Calculated properties

S$_{3}$SeSnSr$_{2}$ (Ama2, no. 40), neutral tin-on-strontium antisite (7-fold site), 28-atom cell by hybrid DFT (HSE06) => calculated widest gap near the Fermi level 2.828 eV, calculated gap between filled and empty levels 2.828 eV
CrIn$_{2}$MnO$_{6}$ (P1, no. 1), substitutional sulfur on the oxygen site (site 4 of 6), 1 in 18 by hybrid DFT (HSE06) => calculated widest gap near the Fermi level 2.049 eV, calculated gap between filled and empty levels 2.049 eV, net spin moment of the cell 21 μB, largest spin moment on one atom 3.528 μB
FH$_{2}$MgRb (P4/mmm, no. 123), substitutional barium on the rubidium site, 1 in 8 by LAK => calculated widest gap near the Fermi level 3.362 eV, calculated gap between filled and empty levels 0.000 eV
barium zirconium oxide (I4/mcm, no. 140), substitutional palladium on the zirconium site, 1 in 6 by DD-RSH-CAM => calculated widest gap near the Fermi level 3.942 eV, calculated gap between filled and empty levels 3.942 eV; vs experimental value: undoped BaZrO3 (perovskite, Pm-3m): band gap 5.0 eV (powder, optical spectroscopy)
Bi$_{2}$NiO$_{6}$Pt (R3, no. 146) by DD-r2SCANH => calculated widest gap near the Fermi level 2.154 eV, calculated gap between filled and empty levels 2.154 eV, largest spin moment on one atom 1.698 μB
tetragonal strontium molybdate(VI), substitutional gadolinium on the strontium site, 1 in 4 by DFT-PBEsol => calculated widest gap near the Fermi level 3.452 eV, calculated gap between filled and empty levels 0.000 eV
ordered Hf$_{2.5}$Zr$_{0.5}$N$_{2}$O$_{3}$ (Cm, no. 8), neutral nitrogen vacancy (site 1 of 4), 32-atom cell by AM05 => calculated widest gap near the Fermi level 1.356 eV, calculated gap between filled and empty levels 0.000 eV
ilmenite cadmium metastannate (R-3, no. 148), substitutional strontium on the cadmium site, 1 in 8 by hybrid DFT (HSE06) => calculated widest gap near the Fermi level 2.975 eV, calculated gap between filled and empty levels 2.975 eV; vs experimental value: undoped CdSnO3 (ilmenite, R-3): band gap 3.07 eV
HfMg$_{4}$O$_{8}$Sn (F-43m, no. 216), neutral oxygen vacancy (next to 1 Hf and 3 Mg), 28-atom cell by HISS => calculated widest gap near the Fermi level 3.632 eV, calculated gap between filled and empty levels 1.679 eV
S$_{2}$SeZn$_{3}$ (P6$_{3}$mc, no. 186) by hybrid DFT (HSE06) => calculated widest gap near the Fermi level 2.695 eV, calculated gap between filled and empty levels 2.695 eV
UPb2TeO8 (P2_1/c, No. 14), neutral O vacancy (site 1 of 4), supercell of 24 atoms by hybrid DFT (HSE06) => calculated widest gap near the Fermi level 2.599 eV, calculated gap between filled and empty levels 2.599 eV
Ca$_{3}$MoO$_{6}$ (R-3, no. 148), substitutional tantalum on the molybdenum site (site 2 of 2), 1 in 4 by DFT (r2SCAN) => calculated widest gap near the Fermi level 2.911 eV, calculated gap between filled and empty levels 0.053 eV
Hf3Zr2S4Se6, Bi substituting for Hf (next to 6 Se) in a sheet, 1 in 6 by DFT (LDA) => calculated widest gap near the Fermi level 0.773 eV, calculated gap between filled and empty levels 0.000 eV
lead tetroxide (Pbam, no. 55), substitutional selenium on the oxygen site (4-fold site), 1 in 16 by PBEsol+D3(BJ) => calculated widest gap near the Fermi level 1.216 eV, calculated gap between filled and empty levels 1.216 eV; vs experimental value: undoped Pb3O4 (red lead, P42/mbc): band gap 2.14 eV
ordered Ga$_{2}$Se$_{1.5}$Te$_{1.5}$ (Cm, no. 8) by r2SCAN0 => calculated widest gap near the Fermi level 2.488 eV, calculated gap between filled and empty levels 2.488 eV
CdZn5Se4Te2 (Cm), Ga substituting for Zn (site 5 of 5), 1 in 15 by PBEsol+D3(BJ) => calculated widest gap near the Fermi level 0.513 eV, calculated gap between filled and empty levels 0.000 eV